Calculated properties

ordered Al0.75In0.25N (space group #215)
functional: PBE
calculated band gap: 2.35 eV

Ca2BiNbO6 (space group #123)
functional: r²SCAN
calculated band gap: 0.00 eV

H2FeO2, sheet, +1% biaxial strain in its plane
functional: WC
calculated band gap: 0.00 eV

In5AlN6 (space group #156)
functional: PBE
calculated band gap: 0.00 eV

bismuth scandate (BiScO3) (space group #99), at p = 2 GPa
functional: HSE06
calculated band gap: 2.24 eV

Zn2HfSiO6 (space group #146)
functional: PBE0@PBE
calculated band gap: 5.80 eV

Ca2PBr (space group #187)
functional: r²SCAN
calculated band gap: 1.67 eV

ordered Sc0.875In0.125N (space group #10), +3% (001) biaxial strain
functional: r2SCANh
calculated band gap: 1.30 eV

CrMoN2 (space group #166), constrained to the TiMoN2 lattice
functional: AM05
calculated band gap: 0.00 eV

perovskite barium zirconium sulfide (space group #62), +1% (100) biaxial strain
functional: LDA
calculated band gap: 0.60 eV
experimental value: unstrained BaZrS3 (orthorhombic perovskite, Pnma): band gap = 1.96 eV (single crystal, 80 K, photoluminescence)

SnO2 (space group P42/nmc)
functional: HSE06
calculated band gap: 2.67 eV
experimental value: SnO2 (phase not stated): band gap = 3.6 eV (bulk, approximate)

Mg3Zn2O5 (space group R-3m)
functional: PBE
calculated band gap: 2.23 eV

rock-salt AgCl (space group Fm-3m)
functional: GW (G0W0 from LDA)
calculated band gap: 2.34 eV
experimental value: band gap = 3.2 eV (indirect)

NaAuC2N2 (space group #148), at p = 2.5 GPa
functional: HSE06
calculated band gap: 1.67 eV

Ga3Ge2 (space group #166), constrained to the Sn3Ge2 lattice
functional: rVV10
calculated band gap: 0.00 eV

B2NAs (space group #156), at p = 2 GPa
functional: r²SCAN
calculated band gap: 0.00 eV

Sn6SSe2Te3 (space group #12), +1% (001) biaxial strain
functional: HSE06
remark: doubtful: the step to a band edge, which was taken from another method's bands, may not hold here
calculated band gap: 0.00 eV

Ni3Cu3Sn2 (space group #6), +3% (001) biaxial strain, out-of-plane dimension fixed
functional: PBEsol
calculated band gap: 0.00 eV

orthorhombic sodium tantalate (space group #62), -1% uniaxial deformation along [001]
functional: HSE06@PBE
calculated band gap: 4.42 eV
experimental value: unstrained NaTaO3 (orthorhombic, Pnma): band gap = 4.1 eV (direct)

HfNbO4 (space group P21/m)
functional: PBE
calculated band gap: 0.00 eV

MgZnTe2 (space group P-4m2), +3% biaxial strain in the (001) plane
functional: HSE06@PBE
calculated band gap: 2.14 eV

GeSi11 (space group #115)
functional: HSEsol
calculated band gap: 1.07 eV

TlVC2 (space group #160)
functional: PW91
calculated band gap: 0.25 eV

cubic perovskite calcium titanate, at p = 16 GPa
functional: r²SCAN
calculated band gap: 2.48 eV
experimental value: CaTiO3 (perovskite, Pnma) at ambient pressure: band gap = 3.49 eV (commercial sample)